Calculated properties

[DFT (PBEsol)] Cs2TiBr5I in I4mm, No. 107, -0.5% (110) biaxial strain: calculated Eg^dir = 1.121 eV
[HSE06 hybrid DFT] ordered SrS0.5Se0.5 in P4/mmm, No. 123, -2.25% (110) biaxial strain, out-of-plane dimension fixed: calculated Eg^dir = 3.139 eV
[HSE06 hybrid DFT] cubic perovskite cesium cadmium chloride: calculated Eg^dir = 3.856 eV; vs expt.: CsCdCl3 (P63/mmc): optical gap 4.75 eV (optical absorption)
[DD-PBE0] Ag2HgCl2Br2 in C2, No. 5, shear strain of +1.12% between the [001] and [010] directions: calculated Eg^dir = 3.303 eV
[HSE06 hybrid DFT] LaYCN2O2 in P3m1, No. 156, under 10 GPa pressure: calculated Eg^dir = 5.288 eV
[r2SCAN meta-GGA] BSi2As in I-42d, No. 122, +1.5% (001) biaxial strain: calculated Eg^dir = 0.244 eV
[PBE0] Ba2CN2BrI in Cm, No. 8, under 6 GPa pressure: calculated Eg^dir = 5.742 eV
[HSEsol] ordered Hf0.5Ti0.5Se2 in P2/m, No. 10, +1% (100) biaxial strain: calculated Eg^dir = 0.667 eV
[r²SCAN+D3(BJ)] AgAl3P2Se2 in P-4m2: calculated Eg^dir = 1.744 eV
[DFT (PBEsol)] Ac2YTl3Te6 in C2/m, No. 12, +1% (010) biaxial strain: calculated Eg^dir = 1.427 eV
[M05-2X] RaSr2Se3 in P-3m1, No. 164, +2% (11-20) biaxial strain, out-of-plane dimension fixed: calculated Eg^dir = 5.466 eV
[HSE06 hybrid DFT] K2BaSrI6 in R3, -1.5% biaxial strain in the (0001) plane, other dimensions held: calculated Eg^dir = 5.183 eV